Simulation summary

When NiP2 (C2/c) is measured, the band gap is 0.73 eV (optical absorption edge at room temperature). At the HSEsol level, monoclinic NiP2 shows a calculated band gap of 1.02 eV.

According to HSE03, thorutite (Ti2ThO6) has a calculated band gap of 4.42 eV.